## B2 C14 Ca1 (Imm2)
r²SCAN results
net magnetic moment: 0.00 μB per atom

## Bi2 Se3 (R-3m)
HSE06+D3 results
calculated band gap: 0.58 eV
experiment: band gap = 0.3 eV (298 K)

## C1 Ru3 Ta1 (Pm-3m)
r2SCAN+rVV10 results
density: 12.72 g/cm³
energy above competing phases: 215 meV/atom
cohesive energy: 7.31 eV/atom
states at Fermi level: 0.64 per eV per atom

## As4 Be1 Ge1 Hg1 Si1 (I-4)
HSEsol results
calculated least direct gap: 1.47 eV
calculated band gap with spin-orbit coupling: 0.98 eV
density: 5.94 g/cm³
energy above competing phases: 45 meV/atom

## Cs1 Cu1 Se4 Ti1 Zn1 (Ama2)
HSEsol results
net magnetic moment: 0.00 μB per atom

## O11 Sn1 Sr1 V2 W1 (Cc)
r²SCAN results
electronic permittivity by r2SCAN: 3.86

## TiNb2 (P21/m), (40-1) surface
r2SCAN+rVV10 results
surface energy: 2.44 J/m²

## Li2 Pd1 (R-3m), (0001) surface
r2SCAN+rVV10 results
surface energy: 0.69 J/m²

## ZrNb2N (P4/nmm)
linear response in r2SCAN results
electron-phonon coupling λ: 1.02

## Hf1 Sc1 Te3 (P3m1)
r²SCAN results
spin polarisation of the current, negative for the minority spin: 0.00 %
lowest plasma frequency of any direction: 0.81 eV
highest plasma frequency of any direction: 3.53 eV
resistivity times mean free path: 29.9 10⁻¹⁶ Ω m²
resistivity times mean free path, along the best axis: 20.5 10⁻¹⁶ Ω m²
resistivity times mean free path, along the worst axis: 373.1 10⁻¹⁶ Ω m²

## C3 Sc1 W2 (R-3m)
r²SCAN results
density: 11.54 g/cm³
energy above competing phases: 94 meV/atom
cohesive energy: 7.42 eV/atom
states at Fermi level: 0.48 per eV per atom

## Ba2 O4 Ti1 (Fmm2), (100) surface
r²SCAN results
surface energy: 0.44 J/m²

## Ba2Pb2Mn3O10 (Cmce)
r2SCAN+U results
calculated band gap: 1.78 eV

## Si2 W1 (Cccm)
Boltzmann transport at a constant relaxation time (r2SCAN's bands fitted to HSE06's, with spin-orbit coupling) results
Seebeck coefficient without doping at 600 K: -15 μV/K
conductivity mass with 10²⁰ electrons per cm³ at 600 K: 0.25 mₑ
Seebeck coefficient with 10²⁰ electrons per cm³ at 600 K from the bands alone: -36 μV/K
conductivity mass with 10²⁰ holes per cm³ at 600 K: 0.43 mₑ
Seebeck coefficient with 10²⁰ holes per cm³ at 600 K from the bands alone: 9 μV/K
complexity factor with 10²⁰ electrons per cm³ at 600 K: 1.8

## B2 Mg1 O6 Si1 (R-3)
r²SCAN results
bulk modulus: 179 GPa

## O6 Sn2 Sr1 Tl1 (Fm-3m)
r2SCAN+rVV10 results
net magnetic moment: 0.00 μB per atom

## Cu1 K3 O2 (P41212)
r2SCAN+U results
shear modulus: 13 GPa
Young's modulus: 34 GPa

## Fe17 O25 (C2/m)
r2SCAN+U results
largest atomic moment: 3.96 μB
magnetisation: 0.00 T
lead of parallel spins over the best other order: -243 meV per magnetic atom

## Ca1 In2 Na1 S4 (Imma)
r2SCAN, from the Fermi surface results
mean plasma frequency: 1.17 eV

## ordered Ta3W0.5Mo2.5N4 (Pmm2)
r2SCAN, intrinsic part, bands filled at 300 K results
spin Hall conductivity in r2SCAN: -309 ħ/e S/cm
spin Hall conductivity in r2SCAN with the spin along its own flow: 446 ħ/e S/cm

## chalcopyrite BeGeP2, (116) surface
r²SCAN results
surface energy: 1.23 J/m²

## zinc-blende BSb, temperature: 300, carriers: electrons, doping: 19
r²SCAN results
share of polar phonons in the pure crystal's scattering of electrons at 300 K: 17 %
rate at which polar phonons scatter electrons in the pure crystal at 300 K: 0.8 per ps
electrons' deformation potential: 4.3 eV
electronic permittivity, as AMSET was given it: 10.8
static permittivity, as AMSET was given it: 11.4
polar phonon's effective energy: 76 meV

## ordered In0.875Ga0.125P (F-43m)
r2SCAN+rVV10 results
lattice thermal conductivity along a at 300 K by the Boltzmann equation in r2SCAN: 42.55 W/(m K)
lattice thermal conductivity along b at 300 K by the Boltzmann equation in r2SCAN: 42.55 W/(m K)
lattice thermal conductivity along c at 300 K by the Boltzmann equation in r2SCAN: 42.55 W/(m K)
free path beyond which half of the heat is carried at 300 K by the Boltzmann equation in r2SCAN: 481.2 nm
mean lattice thermal conductivity with one isotope of each element at 300 K by the Boltzmann equation in r2SCAN: 43.08 W/(m K)
share of the heat-carrying phonons' scattering that is by four-phonon collisions at 300 K by the Boltzmann equation in r2SCAN: 25.1 %

## rock-salt MgTe
r2SCAN+rVV10 results
volume: 26.0 Å³ per atom
experiment: MgTe (P63mc): volume = 33.00 Å³/atom (diffraction)